Compound; Symmetry; System; Functional; Remark; Volume [Å³/atom]; lab value
LaOH; F-43m, no. 216; -; DFT-PBEsol; -; 14.8; -
Y3Al3Ta2O14; C2; -; MACE-MPA-0 (machine-learned potential); -; 14.2; -
In3BN2P2; P3m1, no. 156; at 1.5 GPa; TM; -; 16.6; -
BeZn3TeS3; Amm2, no. 38; -; DFT-PBEsol; -; 19.9; -
Sn3SeTe2; C2/c, no. 15; -; DFT (r2SCAN); -; 30.6; -
GeBi2Se2Te2; R-3m, no. 166; at 2 GPa; DFT (r2SCAN); -; 27.5; -
ScHfTaO6; P-31c, no. 163; -; DFT-PBEsol; -; 12.0; -
GeSn3TeSe3; Imma; Imma order with 50% unlike pairs; DFT (r2SCAN); -; 27.2; -
TaNb; Pmm2, no. 25; -; BEEF-vdW; -; 18.3; -
Mg4Pt2PdAg; R-3m, no. 166; -; r2SCAN+rVV10+SOC; -; 15.8; -
WMo3CrC5; Amm2, no. 38; -; DFT (r2SCAN); -; 10.0; -
Ag2HfSe3; C2/m, no. 12; -; DFT (r2SCAN); -; 23.9; -
YScTi2V2Ir4; C222, no. 21; -; MACE-MPA-0 (machine-learned potential); doubtful: it relaxed to a cell whose proportions differ from the given one's by over 8%; 18.3; -
MoCo3Si4; R3, no. 146; +0.5% biaxial strain in the (0001) plane; PET-OMat-S (machine-learned potential); -; 12.2; -
Cs2UO4; I4/mmm; +1.5% biaxial strain in the (001) plane; optB88-vdW; -; 21.0; -
B2 TiRu; Pm-3m, no. 221; -1% uniaxial strain along [111]; SCAN+rVV10; -; 14.2; unstrained TiRu (Pm-3m): volume = 14.47 Å³/atom (diffraction)